Computed values

When ordered Cd₀.₇₅Zn₀.₂₅Se₀.₇₅Te₀.₂₅ (Cm) (+1.5% uniaxial deformation along [100]) is calculated with GLLB-SC, the theoretical band gap is 1.0 eV.
We ran HISS on PbSi2CGe2 (P3m1) and found that its theoretical band gap is 0.0 eV.
We ran v2-sregTM on Zr₂TaSiC₄ (P3m1) and found that its theoretical band gap is 0.0 eV.
When CaFe₂Si₂ (I4/mmm) is calculated with PBEsol+SOC, the theoretical band gap is 0.0 eV.
When WCoGe (P63mc) (on the lattice of NbCoGe) is calculated with optB86b-vdW, the theoretical band gap is 0.0 eV.
We ran HSE06 on ScPd₂Mg₂ (P3̄m1) (at the lattice parameters of ScPd₂In₂) and found that its theoretical band gap is 0.0 eV.
When KRb₃BrCl₃F₄ (Amm2) is calculated with HSE06, the theoretical band gap is 4.3 eV.
When delafossite silver indium oxide (-1.2% uniaxial deformation along [11̄00]) is calculated with GW (G0W0 from r²SCAN), the theoretical band gap is 1.7 eV. Experimentally, unstrained AgInO2 (α, delafossite, R-3m) has a band gap of 1.92 eV.
When Ga₂AlP₂N (I4̄m2) is calculated with r²SCAN0, the theoretical band gap is 2.4 eV.
We ran LDA on BiFeB₂O₆ (R3̄) (at the lattice parameters of YFeB₂O₆) and found that its theoretical band gap is 0.3 eV.
When Sc2AlN3 (C2/m) is calculated with DD-r²SCANH, the theoretical band gap is 1.5 eV.
We ran HSE06 on GeSb₂S₄ (R3̄m) (under biaxial strain of -1% in the (0001) plane) and found that its theoretical band gap is 0.8 eV.
We ran LDA on CaHfN₂ (I4̄2d) and found that its theoretical band gap is 2.5 eV.
When MnIr₈ (I4/mmm) is calculated with LDA, the theoretical band gap is 0.0 eV.
We ran M06-SX on 2H-gallium phosphide and found that its theoretical band gap is 2.3 eV. Experiment gives GaP (P63mc) a band gap of 2.19 eV (nanostructure, film, 10 K, photoluminescence excitation).
We ran HSE06 on KRbLaYTe4 (P2/m) and found that its theoretical band gap is 2.1 eV.
When Lu4S (R-3m) is calculated with HSE06, the theoretical band gap is 0.0 eV.
When IrPtRu2Ni4Si4 (I4mm) is calculated with PBEsol+DMFT, the theoretical band gap is 0.0 eV.
We ran HSE06 on BeCu₂GeSeS₃ (Cm) and found that its theoretical band gap is 1.3 eV.
When MgZn3Te4 (P-43m) (-3% biaxial strain in the (110) plane) is calculated with PBEsol, the theoretical band gap is 1.2 eV. In experiments on unstrained MgZn3Te4 (alloy, F-43m), the band gap is 2.4 eV (UV-vis-NIR transmittance).
We ran PBEsol on Ca₂SnTe₃ (P3̄m1) and found that its theoretical band gap is 1.1 eV.
When cadmium indium sulfide (CdIn₂S₄) (I4̄2m) is calculated with HSE06, the theoretical band gap is 2.4 eV. In the lab, CdIn2S4 (Fd-3m) shows a band gap of 2.21 eV (300 K, indirect, reflectivity).
When chalcopyrite MgSnSb₂ is calculated with B1WC, the theoretical band gap is 1.0 eV.
We ran HSE06 on ordered Cs₀.₅Rb₀.₅NaS (P4mm) and found that its theoretical band gap is 3.4 eV.
When ZrSn₃S₅Se₃ (R3m) is calculated with HSE12s, the theoretical band gap is 1.1 eV.
When ε-titanium monoxide (under biaxial strain of -1.6% in the (101̄0) plane) is calculated with LDA, the theoretical band gap is 0.0 eV.
We ran HSE06 on Zr₃PtCu₂Zn₃ (P6̄2m) and found that its theoretical band gap is 0.0 eV.
When TiWC₂ (R3m) is calculated with HSE03, the theoretical band gap is 0.0 eV.
When indium monosulfide (InS) (Pnnm) is calculated with LC-ωPBE, the theoretical band gap is 6.7 eV. In the lab, it shows a band gap of 1.9 eV (single crystal, 300 K, optical measurements).
When Li2HgSe (Fm-3m) is calculated with r2SCAN, the theoretical band gap is 0.3 eV.
When MoS3 (P63) is calculated with HSE06, the theoretical band gap is 0.9 eV.
We ran DD-RSH-CAM+SOC on scandium oxysulfide (Sc₂O₂S) (P3̄m1) and found that its theoretical band gap is 3.8 eV.